First-principles data

tantalum monophosphide(103) (space group I4$_1$md, No. 109) by r2SCAN -> non-dissociative NH$_3$ adsorption energy with the r2SCAN functional -1.28 eV
Cu3Al2 (space group R-3m), (01-18) surface by r2SCAN -> surface energy 1.35 J/m²
Mo6GaGe (space group Pm-3) by r2SCAN -> shear modulus 129 GPa, Young's modulus 331 GPa
monoclinic praseodymium orthoniobate by r²SCAN+rVV10 (remark: 4f moments left out) -> magnetization M 0.00 μB per atom
SrTe2 (space group I4/mcm) by r2SCAN -> computed band gap 0.57 eV
boron monosulfide (space group R3m, No. 160) by optB86b-vdW -> density ρ 2.60 g/cm³, signed distance to the hull of all other phases (positive above) 10 meV/atom
Cu16Zn7Sn8VS32 (space group P1) by HSE06 -> computed band gap 0.73 eV
Sr$_2$Zn$_5$Ga$_3$ (space group P4mm, No. 99) by r2SCAN -> atomic volume 20.1 Å³/atom
Ag$_2$HgGeTe$_3$S (space group Cm, No. 8) by HSE06 with spin-orbit coupling -> computed band gap 0.60 eV
TlSmS2 (space group R-3m), against: water by G0W0 from r²SCAN (remark: 4f levels left out) -> computed E$_g$^QP (G₀W₀) 2.75 eV
NaGdI4 (space group P2/c) by r2SCAN -> atomic volume 41.9 Å³/atom
Hg$_4$In$_5$Se(20$\bar{3}$) (space group R$\bar{3}$m, No. 166) by r²SCAN+rVV10 -> surface energy 0.51 J/m²
rubidium ferrate(VI) (space group Pnma, No. 62), (001) face by r2SCAN -> surface energy 0.24 J/m²
GaAlSb$_2$ (space group R3m, No. 160) by DD-RSH-CAM with spin-orbit coupling -> computed band gap 0.88 eV
ZnZrN$_2$ (space group I4$_1$/amd, No. 141) by r²SCAN+rVV10 -> atomic volume 11.5 Å³/atom
β-ZnP2 (space group P21/c), carriers: electrons by HSE06 -> smallest HSE06-calculated vertical energy difference between the electron band and the next band near the CB edge 0.16 eV, minimum vertical separation between the two lowest conduction bands near the CBM (HSE06, up to 5 eV) 0.16 eV
V$_2$B$_3$ (space group Cmcm, No. 63) by r²SCAN+rVV10 -> incompressibility 297 GPa
barium indium oxide (space group Ima2, No. 46) by HSE06 -> computed smallest direct gap 2.29 eV, density ρ 6.36 g/cm³, signed distance to the hull of all other phases (positive above) -6 meV/atom [experiment: optical gap = 2.94 eV (at an unstated temperature, by diffuse reflectance spectroscopy, on a polycrystal)]
Ni$_2$MnGa(100) (space group I4/mmm, No. 139) by r2SCAN -> work function φ 4.55 eV
MgNbO$_4$ (space group P$\bar{1}$, No. 2) by r²SCAN+rVV10 -> computed band gap 3.48 eV
Nb$_{12}$InSn$_3$(101) (space group Pmmm, No. 47) by r2SCAN -> work function φ 4.06 eV
Pd$_2$InAl (space group P4/mmm, No. 123) by r2SCAN -> average energy of a set of vacancies 0.74 eV
Y$_4$ThN$_5$ (space group C2/m, No. 12) by r2SCAN -> incompressibility 170 GPa
Ag$_8$Hg$_7$MoSb$_8$Se$_{16}$ (space group P1, No. 1) by r²SCAN+rVV10 -> atomic volume 26.5 Å³/atom
Ni4Rh3 (space group I4/mmm) by r2SCAN -> magnetization M 0.86 μB per atom
GaAl$_4$Sb$_5$ (space group Imm2, No. 44) by r²SCAN+rVV10 -> shear modulus 33 GPa, Young's modulus 82 GPa
Pr$_{15}$YI$_{16}$O$_{80}$ (space group C2, No. 5) by HSE06 (remark: 4f levels left out) -> computed SOC-corrected band gap 3.15 eV
W$_7$Mo$_5$ (space group Cmmm, No. 65) by r2SCAN -> atomic volume 15.8 Å³/atom
In$_{24}$GaAl$_7$P$_{32}$ (space group P$\bar{4}$3m, No. 215) by r²SCANh -> E$_{form}$ -0.48 eV per atom
K$_2$Ga$_3$ (space group I4/mmm, No. 139) by r²SCAN+rVV10 -> E$_{form}$ -0.23 eV per atom
HgZn4TeSe4 (space group Imm2) by r2SCAN -> incompressibility 58 GPa
Ga$_2$GeS (space group I$\bar{4}$2d, No. 122) by HSE06 -> computed smallest direct gap 1.65 eV